crystal & symmetry & system & observed & method & result \\
\hline
MoGeAs(10-1) & C2/m & - & - & DFT (r2SCAN) & specific surface energy 1.21 J/m2 \\
Li₂ZnGeTe₄ & I-4 & - & - & HSE06+D3 & magnetization M 0.00 Bohr magnetons per atom \\
ZrTi₂N & Cmmm & - & - & DFT (r2SCAN) & ΔHf -1.11 eV per atom \\
ScPd₂Au(001) & Pmmn & - & - & r2SCAN+rVV10 & specific surface energy 1.67 J/m2 \\
wolframite-type scandium orthoniobate & P2/c & - & band gap 4.8 eV (monoclinic wolframite-type, powder, UV-vis diffuse reflectance) & hybrid DFT (HSE06) & calculated smallest valence-to-conduction band separation at the same k-point 5.16 eV; calculated E_gap with SO coupling 5.13 eV \\
Na₂HoWO₄(PO₄) & Ibca & - & - & DFT (r2SCAN) & ΔHf -2.77 eV per atom \\
AcAs5 & P21/m & (10-1) surface & - & DFT (r2SCAN) & specific surface energy 0.41 J/m2 \\
Cu2SiTe3 & Imm2 & - & - & hybrid DFT (HSE06) & volume per atom 26.3 Å³/atom \\
CrGeSbO₆ & P4₂nm & - & - & r2SCAN+U+rVV10 & calculated band gap Eg 2.48 eV \\
LiCr₂B₆ & P6/mmm & - & - & r2SCAN, from the elastic constants & polycrystalline P-wave velocity VP 10.48 km/s; polycrystalline transverse sound velocity 6.96 km/s; Debye characteristic temperature from elastic data 1125 K \\
half-Heusler ScPtSb & - & temperature: 300 & - & Boltzmann equation in PET-MAD, on a structure that the potential relaxed and DFT didn't & fractional contribution of the wave-like channel to κph at T = 300 K from the BTE using a machine-learning potential (MLP) 0.67 %; relative contribution of four-phonon processes to the scattering of heat-carrying modes at 300 K, from the Boltzmann transport equation with a machine-learned potential 5.2 %; MLIP-BTE mean free path Λ50 at 50% thermal conductivity accumulation at 300 K 126.3 nm; κ_lat (a axis, 300 K, MLIP-BTE) 12.64 W/m·K; lattice contribution to the thermal conductivity along b at 300 K (Boltzmann transport, ML interatomic potential) 12.64 W/m·K; κph ∥ c (300 K, BTE, ML potential) 12.64 W/m·K \\
CuGa₅O₈(100) & F-43m & - & - & DFT (r2SCAN) & specific surface energy 0.81 J/m2 \\
Ti₅NbC₄ & C2/m & B in an interstitial position (Bᵢ) & - & DFT (r2SCAN) & Eb of one added B atom 1.35 eV; V(host + one B atom) − V(host) 4.9 Å3; change in total magnetization of the cell upon insertion of one B atom -2.8 μ_B \\
Nb₁₂InSn₃(103) & Pmmm & - & - & DFT (PBEsol) & specific surface energy 2.23 J/m2 \\
Bi₂OS₂ & P4/nmm & - & - & the study of doping limits (r2SCAN+rVV10, against HSE06's band edges) & n-type doping limit below the conduction band minimum -0.06 eV; EF − EV at the p-type doping limit 0.48 eV \\
Ti₃NbPb₂C₂ & P3m1 & - & - & DFT (r2SCAN) & ΔHf -0.60 eV per atom \\